First-principles data

crystal, symmetry, case, observed, functional, remark, result
scandium molybdenum oxide (ScMoO4), C2/m, -, -, an optimally tuned hybrid with spin-orbit coupling, -, theoretical energy gap 1.94 eV
LiCdVO4, Cmcm, (010) surface, -, r²SCAN+U, -, ionization energy 7.67 eV
Hf3C2O, C2/m, native O interstitial (O_i), -, DFT-r2SCAN, -, single-atom oxygen binding energy in the host 3.49 eV; ΔV on adding one O atom 10.6 Å3; net cell magnetic moment change ΔM for one added O atom 0.00 μB
scandium hafnium nitride (ScHf6N8), Fm-3m, -, -, DFT-r2SCAN, -, theoretical energy gap 0.00 eV
ScMnPt2, I4/mmm, "neutral Mn vacancy, Mn-rich", -, DFT-r2SCAN, -, formation energy 1.46 eV
zirconium tin boride (Zr5Sn3B), P63/mcm, (0001) surface, -, DFT-r2SCAN, -, E_vac − E_F 3.35 eV
Cu24PtTi3Mo4Se32, Cm, -, -, DFT-r2SCAN, the magnetic order is undecided, largest atom-resolved magnetic moment 0.22 μB; μ_0M 0.02 T; magnetic energy difference ΔE = E_other − E_FM (lowest-energy other order) 3 meV per magnetic atom
cesium silver niobium sulfide (Cs2AgNbS4), Fddd, (001) surface, -, DFT-r2SCAN, -, ionization energy 4.70 eV
Sc4As3Se, Cmmm, -, -, "a learned potential, quasi-harmonic to first order, on a structure that the potential relaxed and DFT didn't", -, "α_L (directional avg., 300 K, ML potential) 10.0 10⁻⁶/K; average linear CTE (300–1000 K, MLIP) 10.5 10⁻⁶/K; MLIP-predicted mode-averaged Gruneisen parameter at room temperature 1.47; (∂P/∂T)_V at room temperature from a machine-learned interatomic potential 2.82 MPa/K; MLIP-predicted coefficient of thermal expansion α_a at room temperature 10.6 10⁻⁶/K; linear thermal expansivity parallel to b at room temperature (machine-learned force field) 9.6 10⁻⁶/K"
LaMoN3, C2/c, -, -, DFT-r2SCAN, -, minimum swap energy ΔE_swap over pairs of unlike atoms 3.93 eV
K3VO4, I-42m, (101) surface, -, DFT-r2SCAN, -, r2SCAN molecular adsorption energy of H2 -0.20 eV
Sc2CO, R-3m, -, -, DFT-r2SCAN, -, enthalpy of formation -2.13 eV/atom
Ag3SbS4, Pmn21, -, -, "the study of doping limits (r²SCAN, against HSE06's band edges)", -, E_C − E_F at the n-type doping limit -0.06 eV; p-type doping limit above the VBM 0.04 eV
bismuth indium telluride (BiInTe), P21/m, (100) surface, -, DFT-r2SCAN, -, surface formation energy 0.08 J m-2
Ta3W13 intermetallic, Pm-3m, (211) surface, -, DFT-r2SCAN, -, surface formation energy 3.71 J m-2
Ag7CuP8O28, C2, -, -, "HSE06, on the structure from r²SCAN, of the electrons alone, at long wavelengths", -, optical refractive index 2.080; birefringence Δn 0.694
lead titanium rhenium oxide (Pb15Ti16ReO48), Cm, -, -, DFT-r2SCAN, -, bulk modulus 71 GPa
Mn3As2, C2/m, -, -, DFT-r2SCAN, -, crystallographic density D_x 6.12 g/cc; formation energy with respect to competing phases 31 meV atom⁻¹; energy of cohesion 3.48 eV/atom; total density of states (TDOS) at E_F 0.30 per eV per atom
palladium sulfide (Pd5S2), C2/c, (100) surface, -, RPBE, -, E_vac − E_F 5.04 eV
scandium silicide (ScSi3), Cmcm, (021) surface, -, DFT-r2SCAN, -, E_vac − E_F 4.84 eV
YAu3Zn2 intermetallic, Pnma, -, -, DFT-r2SCAN, -, mean atomic volume 19.6 Å3/atom
Y3Ni2In3, P-62m, "(30-31) surface, no spin", -, DFT-r2SCAN, -, surface formation energy 1.22 J m-2
Ge3As2P, C2/m, -, -, DFT-r2SCAN, -, shear modulus μ 18 GPa; E-modulus 44 GPa
CuAlTe2, I-42d, -, density 5.5 g/cm³ (chalcopyrite), DFT-r2SCAN, -, crystallographic density D_x 5.25 g/cc; formation energy with respect to competing phases -37 meV atom⁻¹; energy of cohesion 3.43 eV/atom
strontium gallium oxide (Sr2Ga2O5), Pbca, neutral O vacancy (V_O), -, DFT-r2SCAN, -, vacancy-induced change in total magnetic moment 0.00 μB
dolerophanite (Cu2O5S), -, -, -, DFT-r2SCAN, -, energy of the FM state above the lowest magnetic order (collinear or noncollinear) 12 meV per magnetic atom
MgAl2O4 spinel, Fd-3m, (100) surface, -, DFT-r2SCAN, -, ionization energy 6.52 eV
Gd2Ti2O7, Fd-3m, -, density 6660 kg/m³, DFT-r2SCAN, -, crystallographic density D_x 6.58 g/cc; formation energy with respect to competing phases -7 meV atom⁻¹; energy of cohesion 6.98 eV/atom
SrMg6Al2 intermetallic, R-3m, (10-11) surface, -, r²SCAN+rVV10, -, E_vac − E_F 2.98 eV
tetragonal spinel Mn2CoO4, -, (001) surface, -, r²SCAN+U+rVV10, -, ionization energy 5.15 eV
orthorhombic GeS, Pnma, -, electronic permittivity 14.8 (along c), DFT-r2SCAN, -, electronic dielectric permittivity ε_el (r2SCAN meta-GGA) 10.31
calcium magnesium zinc nitride (CaMg40Zn7N32), Imm2, (121) surface, -, DFT-r2SCAN, may be polar, surface formation energy 1.42 J m-2